Computed values

DFT-PBE predicts that Mn₂SbPb in P6̄m2 (+2% biaxial strain in the (0001) plane, other dimensions held) has a total magnetic moment per atom of 1.7 μ_B/atom.

DFT-PBEsol predicts that MgGeN₂ in P3m1 (-0.75% biaxial strain in the (0001) plane) has a lattice parameter a of 3.189 Å, a cell length c of 5.403 Å, a crystallographic density D_x of 4.361 g/cm³, a mean nearest-neighbour (NN) spacing of 1.878 Å, a distance from N to its farthest first-shell neighbor of 2.150 Å and an out-of-plane strain normal to (0001) of 0.370 %. When unstrained MgGeN2 (Pna21) is measured, the density is 4.41 g/cm³ (X-ray density, X-ray powder diffraction).

DFT-PBE predicts that BaGa₂Si₂O₈ in P3̄ (remark: doubtful: it includes the strain energy of another functional's geometry) has a ΔE_f of -2.5 eV/atom.

DFT-PBEsol gives Ba2CoWO6 in Fm-3m a lattice parameter a of 8.021 Å, a crystallographic density D_x of 7.895 g/cm³, a mean nearest-neighbour (NN) spacing of 2.131 Å, a minimum first-shell coordination distance d_min of Ba of 2.837 Å and a distance from Ba to its farthest first-shell neighbor of 2.837 Å. In the lab, it shows a = 8.106 Å (cubic double perovskite, rock-salt ordered, 300 K, neutron powder diffraction).

PBE+D3(BJ) predicts that Ga₂TeSe in P6₃mc (-3% biaxial strain in the (0001) plane) has a wavenumber of the lowest-lying optical phonon at the Brillouin zone centre (negative if imaginary) of 15.93 cm^-1.

rev-vdW-DF2 gives SnGeS₂ in Cmc2₁ a calculated minimum direct energy gap of 1.002 eV.

DFT-PBE predicts that GePb₂O₆ in C222 (remark: doubtful) has a calculated electronic band gap of 0.7 eV.

DFT-PBEsol gives PtHg3Se3Te in P4/mmm (remark: doubtful) an electronic density of states near the Fermi level (within about 0.2 eV) of 0.497 states/eV per atom.

PBE0@PBE predicts that AlTaO₄ in C2/m (-3.6% biaxial strain in the (001) plane, other dimensions held) has a calculated electronic band gap of 6.8 eV.

AM05 predicts that SiC in Cm has a ΔE_f of 0.4 eV/atom. As measured, SiC (3C, F-43m) has a formation enthalpy of -66.9 kJ/mol (300 K).

DFT-PBE predicts that Ge₃Zr₂HfO₉ in P3̄m1 has a CBM effective mass of 0.58 mₑ.

PET-OMat-S (machine-learned potential) predicts that WVO₄ in Cmmm (-1% uniaxial strain along [010]) (remark: doubtful: it relaxed to a cell whose proportions differ from the given one's by over 8%) has an E_strained − E_unstrained of 1.071 meV/atom and a stress along the uniaxial loading direction (positive for tension) of -3.011 GPa.

PBE+D3(BJ) gives ZrS₂ in P3̄m1 an elastic tensor component C33 of 45.67 GPa, an elastic tensor component C44 of 12.48 GPa and an isotropic Poisson ratio (VRH) of 0.214.

DFT (r2SCAN) gives Li₂AgIn in Fm3̄m a bulk modulus B_0 of 40 GPa.

SevenNet-l3i5+D3(BJ) (machine-learned potential) predicts that trigonal Te in P3₂21 (at 1 GPa) (remark: doubtful: it relaxed to a cell whose proportions differ from the given one's by over 8%) has a volume per atom of 31 Å3/atom. Experimentally, Te (P3121) at ambient pressure has a volume of 33.94 Å³/atom (diffraction).

DFT-PBE predicts that ScCuTi2O6 in I-42m (remark: doubtful) has a CBM effective mass of 1.66 mₑ.